In3PAs2 (space group Pmm2) (+1% biaxial strain in the (001) plane) was studied in DFT (r2SCAN) (remark: without LO-TO splitting), where its maximum zone-center phonon frequency (no LO-TO splitting) equals 318 cm⁻¹. Within PET-OMat-S (machine-learned potential), cubic K₂PtH₆ (space group Fm3̄m, no. 225) (-1.2% biaxial strain in the (110) plane) is found to have a mean atomic volume of 15.1 Å³ per atom. Within DFT-PBEsol, rhombohedral LaYCO (space group R3m, no. 160) is found to have a calculated band gap of 0.00 eV. Within PBE+D3(BJ), orthorhombic AlB₃N₄ (space group Imm2, no. 44) (at 1.5 GPa) is found to have a lattice parameter a of 2.634 angstrom, a cell parameter along the b axis of 12.22 angstrom, a length of lattice vector c of 4.706 angstrom, a calculated density of 2.530 g/cm^3, a mean nearest-neighbour distance of 1.498 angstrom and a shortest Al–X distance (X in the first shell) of 1.662 angstrom. CoAl5 (space group P2/m) (+2% biaxial strain in the (001) plane) was studied in DFT-PBE, where its mean atomic volume equals 15.0 Å³ per atom. In3Ga3As5Sb (space group Pm) was studied in DFT (r2SCAN) (remark: doubtful: it includes the strain energy of another functional's geometry), where its ΔH_f equals -0.35 eV atom⁻¹. tetragonal BaHI (space group P4/nmm, no. 129) (+1.12% shear strain between [100] and [001]) was studied in DFT (LDA), where its static dielectric constant ε_0 equals 9.4. trigonal GeSc₄Te₇ (space group P3̄m1, no. 164) was studied in r2SCAN+rVV10, where its mean atomic volume equals 29.5 Å³ per atom. tetragonal Ni₂Al₅ (space group I4/mmm, no. 139) was studied in DFT-PBEsol, where its lattice parameter a equals 2.817 angstrom, its length of lattice vector c equals 24.15 angstrom, its calculated density equals 4.373 g/cm^3, its mean nearest-neighbour distance equals 2.568 angstrom, its shortest Al–X distance (X in the first shell) equals 2.458 angstrom and its maximum first-shell bond length around aluminum equals 2.888 angstrom. orthorhombic Ga₃AlAs₄ (space group Amm2, no. 38) (at 8 GPa) was studied in DFT-PBE (remark: doubtful), where its electron effective mass equals 0.08 m_0. Within DFT-PBE, BaC2 (space group I4/mmm) (on the lattice of SrC2) (remark: without LO-TO splitting) is found to have a maximum zone-center phonon frequency (no LO-TO splitting) of 1914 cm⁻¹. Experiment gives unstrained BaC2 (I4/mmm) a highest zone-centre phonon of 1833 cm⁻¹ (Raman). Within PBE+D3, CdSnO3 (space group R32) (+3% biaxial strain in the (11-20) plane) is found to have a mean atomic volume of 13.9 Å³ per atom.